α-PtO2 (space group P-3m1)
functional: HSE06
calculated band gap: 2.9 eV
experiment: PtO2 (P-3m1): band gap = 1.8 eV (nanostructure, quoted from Jin et al.)

BaO2Zn (space group No. 152)
functional: HSE06
volume: 17 Å³ per atom
experiment: volume = 17.00 Å³/atom (diffraction)

ordered Ga0.5Al0.5Sb (space group No. 160)
functional: G0W0 from r2SCAN
calculated band gap by G0W0: 1.19 eV

La2SbTe3 (space group No. 129)
functional: r2SCAN+rVV10
density: 6.88 g/cm³
energy above competing phases: 7 meV/atom
cohesive energy: 4.69 eV/atom
states at Fermi level: 0.16 per eV per atom

ZrAu (space group P4/mmm)
functional: r2SCAN
net magnetic moment: 0.0 μB per atom

Ca2PbPt2 (space group No. 15)
functional: r2SCAN
bulk modulus: 73 GPa

Ag2GaTe4Tl (space group No. 82)
functional: HSE06+D3
calculated least direct gap: 0.75 eV
calculated band gap with spin-orbit coupling: 0.50 eV
density: 6.66 g/cm³
energy above competing phases: 66 meV/atom

Be2MgTe3 (space group No. 9)
functional: HSE06
calculated least direct gap: 3.09 eV
calculated band gap with spin-orbit coupling: 2.46 eV

MgSb2Se4 (space group No. 36)
functional: HSE06
calculated least direct gap: 1.75 eV
calculated band gap with spin-orbit coupling: 1.53 eV

MgTi (space group No. 67)
functional: r2SCAN, for its lowest face
surface energy: 1.06 J/m²
work function: 4.13 eV

AlCdCuS3 (space group No. 8)
functional: HSE06
formation energy: -0.9 eV per atom

(10-17)-oriented Cd3Li2O4 surface (space group No. 166), slab: large
functional: the study of adsorption in HSE06+D4 (starting from r2SCAN's structures)
remark: at this coverage
adsorption energy of H by HSE06+D4: -0.37 eV

NScZr3 (space group No. 221)
functional: PBEsol
volume: 18 Å³ per atom

Li4Se8Sn3 (space group No. 166)
functional: r2SCAN
density: 4.77 g/cm³
energy above competing phases: 36 meV/atom
cohesive energy: 3.24 eV/atom

cinnabar-type HgSe, Na dopant on a Hg site
functional: the study of a defect (r2SCAN+rVV10, against HSE06's band edges, with one trapped carrier's self-interaction removed)
defect's formation energy in mid-gap, under the growth that favours it: 0.33 eV

KMoO8P2 (space group No. 12)
functional: r2SCAN+U
volume: 14 Å³ per atom
experiment: KMoO8P2 (P21/c): volume = 14.26 Å³/atom (diffraction)